* tetragonal RbCoO2 (space group I-42d, No. 122): HSE maximum local moment m_max 2.83 Bohr magnetons, magnetic polarization J 0.00 T, magnetic energy difference ΔE = E_other − E_FM (lowest-energy other order) -272 meV per magnetic atom
* tetragonal Sc2Pt (space group I4/mcm, No. 140): r²SCAN maximum local moment m_max 0.22 Bohr magnetons, magnetic polarization J 0.15 T, Fermi-level spin polarization magnitude 18 %, magnetic energy difference ΔE = E_other − E_FM (lowest-energy other order) 10 meV per magnetic atom
* triclinic CuMg4Ni2O8 (space group P-1, No. 2): r²SCAN+U maximum local moment m_max 1.69 Bohr magnetons, magnetic polarization J 0.00 T, magnetic energy difference ΔE = E_other − E_FM (lowest-energy other order) -6 meV per magnetic atom
* orthorhombic potassium tetrafluoroferrate(III) (space group Cmcm, No. 63): GGA-PBE maximum local moment m_max 3.79 Bohr magnetons, magnetic polarization J 0.00 T, magnetic energy difference ΔE = E_other − E_FM (lowest-energy other order) -176 meV per magnetic atom
* YMnFeO4 (space group P2/m): r²SCAN maximum local moment m_max 3.81 Bohr magnetons, magnetic polarization J 0.00 T, magnetic energy difference ΔE = E_other − E_FM (lowest-energy other order) -192 meV per magnetic atom
* orthorhombic GdSnGe (space group Cmcm, No. 63): r²SCAN maximum local moment m_max 7.13 Bohr magnetons, magnetic polarization J 0.00 T, Fermi-level spin polarization magnitude 0.0 %, magnetic energy difference ΔE = E_other − E_FM (lowest-energy other order) -14 meV per magnetic atom
* Li4IrO4 (space group Cm): r²SCAN (remark: the magnetic order is undecided) maximum local moment m_max 0.06 Bohr magnetons, magnetic polarization J 0.02 T, Fermi-level spin polarization magnitude 7 %, magnetic energy difference ΔE = E_other − E_FM (lowest-energy other order) 1 meV per magnetic atom
* rhombohedral Ra2MnReO6 (space group R-3m, No. 166): r²SCAN maximum local moment m_max 4.12 Bohr magnetons, magnetic polarization J 0.16 T, Fermi-level spin polarization magnitude 100 %
* rhombohedral KNi2O4 (space group R-3m, No. 166): r²SCAN+rVV10 (remark: the magnetic order is undecided) maximum local moment m_max 1.60 Bohr magnetons, magnetic polarization J 0.00 T, Fermi-level spin polarization magnitude 0.0 %, magnetic energy difference ΔE = E_other − E_FM (lowest-energy other order) -4 meV per magnetic atom
* cubic Mg3CoO4 (space group Pm-3m, No. 221): r²SCAN maximum local moment m_max 2.48 Bohr magnetons, magnetic energy difference ΔE = E_other − E_FM (lowest-energy other order) -152.2 meV per magnetic atom
* KMnGeO4 (space group Pnma): r²SCAN+U+rVV10 maximum local moment m_max 3.31 Bohr magnetons, magnetic polarization J 0.54 T, magnetic energy difference ΔE = E_other − E_FM (lowest-energy other order) 2 meV per magnetic atom
* cubic FeIr (space group Pm-3m, No. 221): GGA-PBE maximum local moment m_max 3.02 Bohr magnetons, magnetic polarization J 0.00 T, Fermi-level spin polarization magnitude 0.0 %, magnetic energy difference ΔE = E_other − E_FM (lowest-energy other order) -220 meV per magnetic atom
* tetragonal KCuF4 (space group I4/mcm, No. 140): r²SCAN maximum local moment m_max 1.11 Bohr magnetons, magnetic polarization J 0.00 T, magnetic energy difference ΔE = E_other − E_FM (lowest-energy other order) -210 meV per magnetic atom
* monoclinic CsVP2S7 (space group C2, No. 5): GGA-PBE maximum local moment m_max 1.57 Bohr magnetons, magnetic polarization J 0.00 T, magnetic energy difference ΔE = E_other − E_FM (lowest-energy other order) -7 meV per magnetic atom
* trigonal Co2PdF6 (space group P-31m, No. 162): r²SCAN+U maximum local moment m_max 2.62 Bohr magnetons, magnetic polarization J 0.42 T
* cubic YRh2Sn (space group Fm-3m, No. 225): r²SCAN maximum local moment m_max 0.38 Bohr magnetons, magnetic polarization J 0.12 T, Fermi-level spin polarization magnitude 18 %, magnetic energy difference ΔE = E_other − E_FM (lowest-energy other order) 11 meV per magnetic atom
* FeV2O4 (space group Fddd): r²SCAN+U maximum local moment m_max 3.32 Bohr magnetons, magnetic polarization J 0.00 T, magnetic energy difference ΔE = E_other − E_FM (lowest-energy other order) -38 meV per magnetic atom [experiment: FeV2O4 (spinel, Fd-3m): saturation moment per atom 0.279 μB (4.2 K)]
* Fe2O3 (space group C2/c): r²SCAN+U maximum local moment m_max 3.88 Bohr magnetons, magnetic polarization J 0.00 T, magnetic energy difference ΔE = E_other − E_FM (lowest-energy other order) -221 meV per magnetic atom [experiment: Fe2O3 (α, R-3c): ordered moment 4.9 μB (for Fe, 4.2 K); Fe2O3 (γ (spinel), Fd-3m): saturation magnetisation 0.52 T]
* Cr3O8 (space group P-1): PBE+U (remark: the magnetic order is undecided) maximum local moment m_max 1.68 Bohr magnetons, magnetic polarization J 0.00 T, magnetic energy difference ΔE = E_other − E_FM (lowest-energy other order) 0.0 meV per magnetic atom
* hexagonal MnMoN2 (space group P6_3/mmc, No. 194): r²SCAN maximum local moment m_max 3.92 Bohr magnetons, magnetic polarization J 0.00 T, magnetic energy difference ΔE = E_other − E_FM (lowest-energy other order) -166 meV per magnetic atom
* FeCrO3 (space group R-3): r²SCAN+U maximum local moment m_max 3.90 Bohr magnetons, magnetic polarization J 0.47 T, magnetic energy difference ΔE = E_other − E_FM (lowest-energy other order) -143.4 meV per magnetic atom
* triclinic Ba2CrF6 (space group P-1, No. 2): r²SCAN+U maximum local moment m_max 3.13 Bohr magnetons, magnetic polarization J 0.00 T, magnetic energy difference ΔE = E_other − E_FM (lowest-energy other order) -1 meV per magnetic atom
* monoclinic cobalt disulphide (space group C2/m, No. 12): GGA-PBEsol (remark: the magnetic order is undecided) maximum local moment m_max 0.43 Bohr magnetons, magnetic polarization J 0.05 T, Fermi-level spin polarization magnitude 20 %, magnetic energy difference ΔE = E_other − E_FM (lowest-energy other order) 1 meV per magnetic atom [experiment: CoS2 (Pa-3): saturation moment per atom 0.2933 μB (single crystal, 4.2 K, magnetization); CoS2 (pyrite, Pa-3): ordered moment 0.9 μB (for Co, 2 K)]
* hexagonal YbPdAs (space group P6_3/mmc, No. 194): GGA-PBE maximum local moment m_max 0.21 Bohr magnetons, magnetic polarization J 0.05 T, Fermi-level spin polarization magnitude 52 %, magnetic energy difference ΔE = E_other − E_FM (lowest-energy other order) 3 meV per magnetic atom
* monoclinic KMo2F7 (space group C2, No. 5): r²SCAN maximum local moment m_max 1.18 Bohr magnetons, magnetic polarization J 0.00 T, magnetic energy difference ΔE = E_other − E_FM (lowest-energy other order) -163 meV per magnetic atom
* monoclinic argentic fluoride (space group C2, No. 5): r²SCAN maximum local moment m_max 0.47 Bohr magnetons, magnetic polarization J 0.00 T, magnetic energy difference ΔE = E_other − E_FM (lowest-energy other order) -68.8 meV per magnetic atom [experiment: AgF2 (orthorhombic, Pbca): ordered moment 0.66 μB (for Ag, 4.2 K)]
* monoclinic CeY3S6 (space group P2_1/m, No. 11): r²SCAN (remark: the magnetic order is undecided) maximum local moment m_max 0.99 Bohr magnetons, magnetic polarization J 0.05 T, magnetic energy difference ΔE = E_other − E_FM (lowest-energy other order) 0.0 meV per magnetic atom
* trigonal GdTiSbO6 (space group P312, No. 149): r²SCAN (remark: the magnetic order is undecided) maximum local moment m_max 6.88 Bohr magnetons, magnetic polarization J 0.71 T, magnetic energy difference ΔE = E_other − E_FM (lowest-energy other order) 0.0 meV per magnetic atom
* rhombohedral vanadium ferrite (space group R3m, No. 160): r²SCAN+U maximum local moment m_max 3.72 Bohr magnetons, magnetic polarization J 0.77 T, magnetic energy difference ΔE = E_other − E_FM (lowest-energy other order) -73 meV per magnetic atom [experiment: Fe2VO4 (spinel, Fd-3m): saturation moment per atom 0.103 μB (4.2 K)]
* orthorhombic LiAgMnTe2 (space group Fdd2, No. 43): r²SCANh maximum local moment m_max 4.44 Bohr magnetons, magnetic polarization J 0.00 T, magnetic energy difference ΔE = E_other − E_FM (lowest-energy other order) -54 meV per magnetic atom
* orthorhombic MnI2·2H2O (space group Imm2, No. 44): r²SCAN+rVV10 maximum local moment m_max 4.06 Bohr magnetons, magnetic polarization J 0.00 T, magnetic energy difference ΔE = E_other − E_FM (lowest-energy other order) -31 meV per magnetic atom
* rhombohedral V4MnRu4Sn (space group R-3m, No. 166): r²SCAN maximum local moment m_max 2.80 Bohr magnetons, magnetic polarization J 0.04 T, Fermi-level spin polarization magnitude 10 %, magnetic energy difference ΔE = E_other − E_FM (lowest-energy other order) 1 meV per magnetic atom